compound & case & measured & method & volume [Å³/atom] \\
\hline
antifluorite Mg2Si & (001)-plane biaxial strain: -1.6% & unstrained Mg2Si (Fm-3m): volume 21.22 Å³/atom (diffraction) & LDA & 20 \\